Task: estimate the r²SCAN+SOC result for W2IrNi (Pmm2) (-3% uniaxial strain along [100]).
Answer: cell volume per atom 13.9 Å³/atom

Task: estimate the r2SCAN result for W$_3$TaB$_4$ (Pmm2).
Answer: cell volume per atom 10.5 Å³/atom

Task: estimate the PBEsol result for Rb3TlIn4Se4 (Cm).
Answer: cell volume per atom 32.3 Å³/atom

Q: What does r2SCAN give for Sc$_2$SbTe (P4/mmm)?
A: The cell volume per atom is 25.5 Å³/atom.

Task: estimate the SevenNet-0 (machine-learned potential) result for MoCaB$_4$ (P6/mmm).
Answer: cell volume per atom 10.2 Å³/atom

Task: estimate the PBEsol result for WBa$_2$O$_5$ (Pnma) (+1.2% [100] uniaxial strain).
Answer: cell volume per atom 15.1 Å³/atom

Task: estimate the optB88-vdW result for CaCN$_2$ (P6$_3$/mmc).
Answer: cell volume per atom 14.6 Å³/atom
When CaCN2 (R-3m) is measured, the volume is 14.54 Å³/atom (diffraction).

Q: What does HSE06 give for ZnHfCd (I4mm)?
A: The cell volume per atom is 19.1 Å³/atom.

Q: What does r2SCAN give for YLaO$_3$ (Imma)?
A: The cell volume per atom is 15.5 Å³/atom.

Q: What does HSE06 give for CuNiSb$_2$ (P$\bar{3}$m1) (ε$_{biax}$ = +2% in the (11$\bar{2}$0) plane)?
A: The cell volume per atom is 18.7 Å³/atom.
Experimentally, unstrained CuNiSb2 (P-3m1) has a volume of 18.26 Å³/atom (diffraction).

Q: What does r²SCAN+D3(BJ) give for GaTeCl (P21/m)?
A: The cell volume per atom is 30.0 Å³/atom.
In the lab, GaTeCl (Pnnm) shows a volume of 28.80 Å³/atom (diffraction).

Task: estimate the vdW-DF-cx result for TaVB4 (P6/mmm) (1 + 1 superlattice).
Answer: cell volume per atom 8.4 Å³/atom

Q: What does r²SCAN+rVV10 give for SiC (P$\bar{6}$m2) (pressurized to 2 GPa)?
A: The cell volume per atom is 13.2 Å³/atom.
When SiC (24-layer polytype, R3m) at ambient pressure is measured, the volume is 10.37 Å³/atom (diffraction).

Q: What does PBEsol give for vacancy-ordered double perovskite PtCs$_2$Br$_6$?
A: The cell volume per atom is 33.3 Å³/atom.

Task: estimate the r²SCAN+rVV10 result for CaZnO2 (P-4m2).
Answer: cell volume per atom 12.7 Å³/atom

Q: What does PET-MAD-S 1.6 (machine-learned potential) give for K2ScBiTe4 (P2/m)?
A: The cell volume per atom is 35.0 Å³/atom.

Q: What does r2SCAN give for TiTaSi$_2$ (Amm2)?
A: The cell volume per atom is 14.9 Å³/atom.

Task: estimate the PET-OMAD-S (machine-learned potential) result for ZnAg$_2$Ca$_3$ (P2/m).
Answer: cell volume per atom 24.0 Å³/atom

Q: What does r2SCAN give for K2Po (I4/mmm)?
A: The cell volume per atom is 48.8 Å³/atom.

Q: What does HSE06 give for hafnon (HfSiO$_4$) (ε$_{biax}$ = -1% in the (110) plane)?
A: The cell volume per atom is 10.7 Å³/atom.
Experimentally, unstrained HfSiO4 (I41/amd) has a volume of 10.73 Å³/atom (diffraction).

Task: estimate the r2SCAN result for Zn$_2$HgCa$_3$Te$_6$ (P3m1).
Answer: cell volume per atom 37.0 Å³/atom

Task: estimate the HSE06 result for Zr4Te3Se (C2).
Answer: cell volume per atom 22.8 Å³/atom

Task: estimate the r2SCAN result for ZrSe (P4/nmm).
Answer: cell volume per atom 20.9 Å³/atom

Q: What does r2SCAN give for Mn7Ir (I4/mmm) (remark: doubtful)?
A: The cell volume per atom is 14.3 Å³/atom.